[PBE+D3] LaCuOSe (lanthanum copper oxyselenide) (P4/nmm), (100) facet, 4.1 Å thick: ionization potential = 4.06 eV
[LDA] GeTiO3 (R-3), sheet, 2 layers: ionization potential = 5.57 eV
[PBE] (010)-oriented Al2Ga3P4As surface (Cm), 3.9 Å thick: ionization potential = 5.56 eV
[r²SCAN] Y2O2Te (yttrium oxytelluride) (I4/mmm), (100) facet, 7.8 Å thick: ionization potential = 2.96 eV
[PBEsol] (0001)-oriented alpha-quartz silicon dioxide surface, 5.5 Å thick: ionization potential = 8.29 eV [observed: SiO2 (amorphous): ionisation energy = 9.4 eV]
[HSE06@PBE] (11-20)-oriented AlGaInAs3 surface (P3m1), 6.2 Å thick: ionization potential = 5.52 eV
[PBE+rVV10L] PtSnSe4 (C2/m), free-standing 2D crystal, 1 ML: ionization potential = 5.45 eV
[PW91] (010)-oriented NbLaBa2O6 surface (C2/m), 12.3 Å thick: ionization potential = 5.01 eV
[LDA] (11-20)-oriented Al2InP2As surface (P3m1), 6.0 Å thick: ionization potential = 5.53 eV
[PBEsol] FeNiB2 (P21/m), (010) surface, 7.5 Å film (remark: doubtful): ionization potential = 5.35 eV
[r²SCAN] (11-20)-oriented GaIn2As3 surface (P3m1), 8.5 Å thick: ionization potential = 5.18 eV
[PBE] (001)-oriented monoclinic hafnium dioxide surface, 10.3 Å thick: ionization potential = 7.11 eV
[PBE+D3(BJ)] TaInS2Se2 (Pm), free-standing 2D crystal, 1 ML (remark: doubtful): ionization potential = 5.58 eV
[HSE06@PBE] WSeS (tungsten sulfide selenide) (C2/m), free-standing 2D crystal, number of layers: 3: ionization potential = 5.16 eV
[HSEsol] 2H-tin(IV) sulfide (P-3m1), free-standing 2D crystal, number of layers: 5: ionization potential = 7.21 eV [observed: SnS2 (P-3m1): ionisation energy = 6.54 eV]
[PBE] zinc-blende SiGe (F-43m), (110) surface, 15.9 Å film, hydrogen-capped: ionization potential = 4.47 eV
[rev-vdW-DF2] (100)-oriented Cd5S2Se2Te surface (Imm2), 4.3 Å thick: ionization potential = 5.84 eV
[PBE] (110)-oriented SnGe5 surface (C2/m), film thickness: 7.9 Å, termination: H: ionization potential = 4.84 eV
[PBE+D3] (100)-oriented Al3P2As surface (Imm2), 5.8 Å thick: ionization potential = 5.49 eV
[HSE06@PBE] In2SeS, P substituting for Se (P_Se) in a sheet, 1/9 substitution (remark: doubtful): ionization potential = 6.37 eV
[rev-vdW-DF2] (110)-oriented rock-salt tin(II) selenide surface (Fm-3m), 8.4 Å thick: ionization potential = 4.70 eV [observed: SnSe (orthorhombic (GeS-type, Pnma)): ionisation energy = 4.92 eV ((100) face, XPS secondary cut-off)]
[PBEsol] clausthalite (lead(II) selenide), (001) facet, 15.3 Å thick: ionization potential = 4.44 eV
[LDA] Zn2SSe (R3m), (11-20) surface, 3.9 Å film: ionization potential = 5.98 eV
[PBEsol] (010)-oriented HfK4CS6 surface (Imm2), 11.3 Å thick: ionization potential = 4.91 eV